MoP in P-6m2, +3.38% shear strain between [1-100] and [11-20]; CHGNet 0.3.0 (machine-learned potential); lowest optical-branch frequency at the BZ center (negative for an imaginary mode): 258.4 cm⁻¹
MoReTe₄ in No. 187; PBE (remark: doubtful: it includes the strain energy of another functional's geometry); enthalpy of formation: 0.0 eV per atom
Mo3ReS8 in Imm2, -1.5% uniaxial strain along [100]; PBE+D3(BJ); cell volume per atom: 17 Å^3/atom
Ruddlesden–Popper Sr₃Ti₂O₇; MACE-MPA-0 (machine-learned potential); cell volume per atom: 13 Å^3/atom [observed: volume = 12.92 Å³/atom (diffraction)]